Calculated properties

Compound & Symmetry & System & experiment & Functional & Result \\
\hline
chalcopyrite In$_{0.5}$Ga$_{0.5}$P & - & tin dopant on a gallium site, 1 in every 8 substituted & undoped In0.5Ga0.5P (alloy, F-43m): band gap = 1.9 eV (295 K) & PW91 & calculated largest eigenvalue gap in the neighborhood of the Fermi level 0.933 eV; calculated energy gap between occupied and unoccupied states 0.000 eV \\
trigonal SnNbS$_2$Se$_2$ & P3m1 & bismuth dopant on a sulfur site (next to 3 Nb), 1 in every 8 substituted & - & r2SCAN+rVV10 & density of states N(E) averaged over approximately E$_F$ ± 0.4 eV 0.326 states/eV per atom \\
α-cristobalite SiO$_2$(0 0 1) surface & - & t$_{film}$ = 5.2 Å & bulk SiO2 (P42/mnm): optical gap = 8.75 eV (single crystal, 290 K, optical absorption threshold) & PBE & calculated lowest direct band-gap energy E$_{dir}$ 3.287 eV \\
cubic SnS$_2$(0 0 1) surface & Fd-3m & t$_{film}$ = 10.6 Å & SnS2 (2H polytype, hexagonal layered, P-3m1): ionisation energy = 6.44 eV (single crystal, (001) face, 300 K, XPS valence band and secondary electron cut-off) & PBE & E$_{vac}$ − E$_{VBM}$ 6.0 eV \\